DFT-r2SCAN predicts that RaAg2GeTe4 (I222, no. 23) has a volume of 34.4 Å³/atom.
r2SCAN+rVV10 predicts that InMo3Te3 (P63/m) has a calculated band gap of 0.00 eV. Experiment gives it a band gap of 0 eV (a metal, no gap).
DFT-HSE06 gives Lu5Cs3Sb6 (F222, no. 22) a calculated least direct gap of 1.01 eV and a calculated band gap with spin-orbit coupling of 1.01 eV.
DFT-r2SCAN predicts that IrHfSi (Pnma, no. 62) has a formation energy of -1.16 eV/atom.
DFT-r2SCAN predicts that ReSrO4Cl (Pmn21, no. 31) has a volume of 16.7 Å³/atom.
DFT-r2SCAN predicts that PdAs2O6 (P-31m) has a largest atomic moment of 1.36 μB, a magnetisation of 0.00 T and a lead of parallel spins over the best other order of -49 meV per magnetic atom. In the lab, it shows an ordered moment of 1.92 μB (for Pd, at 5 K, by neutron diffraction, on a powder).
LAK predicts that Zn3Rb2SiP4 (C222, no. 21) has a formation energy of -0.50 eV/atom.
r2SCAN+rVV10 gives Tl3CdF5 (C2/m) a magnetic moment of 0.00 μB/atom.
r2SCAN+rVV10 gives AgC4N3 (silver tricyanomethanide) (C2/c, no. 15) a density of 2.93 g/cm³, an energy above competing phases of 554 meV/atom and a cohesive energy of 5.51 eV/atom.
DFT-PBE gives CuPd2Li (Fm-3m, no. 225) a magnetic moment of 0.00 μB/atom.
r2SCAN+rVV10 predicts that HgBr2 (mercuric bromide) (C2/m, no. 12) has a density of 6.31 g/cm³ and a cohesive energy of 1.78 eV/atom. Experiment gives HgBr2 (Cmc21) a cohesive energy of 1.57 eV per atom (heats of formation). Experiment gives HgBr2 (rhombic, Cmc21) a density of 6.109 g/cm³ (298 K).
DFT-r2SCAN gives FeYSi (P4/nmm, no. 129) a largest atomic moment of 2.51 μB and a size of the spin polarisation at Fermi level of 22 %.
r2SCAN+U gives CoPO4·H2O (C2/c, no. 15) a largest altermagnetic splitting of 0.25 eV, a mean altermagnetic splitting of 0.049 eV and a lead of the best altermagnetic order over the best other of 5.7 meV per magnetic atom.
DFT-r2SCAN gives AgPt2Fe (P4/mmm, no. 123) a calculated band gap of 0.00 eV.
r2SCAN+rVV10 predicts that PrAuBi2 (P4/nmm) has a density of 11.58 g/cm³, an energy above competing phases of 53 meV/atom and a states at Fermi level of 0.29 per eV per atom.
r2SCAN+rVV10 predicts that SnSe (tin selenide) (P3m1, no. 156) has a calculated excess of a free layer's least direct gap over its band gap of 0.24 eV, a depth of a free layer's highest filled level below the vacuum's of 6.10 eV, a step in the vacuum level across a free layer of 0.72 eV, a calculated excess of a free layer's band gap over the crystal's of 2.57 eV and a net moment of a free layer of 0 μB per nm².